DFT results

We ran DFT-PBEsol on Mn3HgTe4 (P1) and found that its net spin moment is 0.0 Bohr magnetons per atom.
As measured, CaTiO3 (Pnma) has a volume of 11.18 Å³/atom (298 K, diffraction). We ran SevenNet-0 (machine-learned potential) on CaTiO₃ (No. 74) and found that its V/N is 12 Å³/atom.
We ran DFT-r2SCAN on LiTiTe₂ (No. 164) and found that its net spin moment is 0.2 Bohr magnetons per atom.
We ran PBE0 on ZnSiN₂ (No. 160) (P = 5 GPa) and found that its calculated lowest direct bandgap is 2.954 eV.
We ran DFT-r2SCAN on SrZrP2O8 (C2/m) and found that its CBM effective mass is 1.93 m_0.
When Ca2GeTe3 (P-3m1) is calculated with DFT-PBEsol, the V/N is 30 Å³/atom.
We ran DFT (LDA) on RuAlCl₆ (No. 166) (remark: not the ground state) and found that its net spin moment is 0.0 Bohr magnetons per atom.
We ran GAM on Ca₂LaTaO₆ (No. 148) (remark: without LO-TO splitting) and found that its highest Γ-point phonon frequency is 716 cm⁻¹.
We ran DFT-PBEsol on TiTaCo₂Si₂ (No. 38) and found that its DOS within ~0.2 eV of EF is 0.772 states/eV per atom, its VRH shear modulus G is 37.37 GPa, its VRH-averaged elastic modulus E is 105.5 GPa, its Poisson's ratio (Hill) is 0.412, its polycrystalline P-wave velocity is 5.353 km s⁻¹ and its transverse wave speed cT in a polycrystalline solid is 2.072 km s⁻¹.
We ran DFT-PBEsol on Lu₃RhNi₂ (No. 123) and found that its calculated band gap is 0.0 eV.
When HfPt₂O₆ (No. 162) is calculated with DFT-PBEsol (remark: without LO-TO splitting), the highest Γ-point phonon frequency is 741 cm⁻¹.
When GdVO₄ (No. 125) (-3% axial strain along [110] at fixed cross-section) is calculated with DFT-HSE06, the calculated band gap is 3.7 eV.
We ran HSE12 on IrSnTe (No. 14) and found that its calculated band gap is 0.5 eV.
When Pb5CdS6 (P-3m1) is calculated with MGGAC, the CBM effective mass is 0.29 m_0.
We ran DFT-r2SCAN on VPdGeSi (No. 31) (keeping the HfPdGeSi lattice) (remark: without LO-TO splitting) and found that its highest Γ-point phonon frequency is 297 cm⁻¹.
When RbLi₂Bi (No. 160) is calculated with DFT-PBEsol, the DOS within ~0.2 eV of EF is 0.054 states/eV per atom, the VRH shear modulus G is 7.09 GPa, the VRH-averaged elastic modulus E is 18.42 GPa, the C11 is 47.08 GPa, the C12 is 7.38 GPa and the C13 is 0.87 GPa.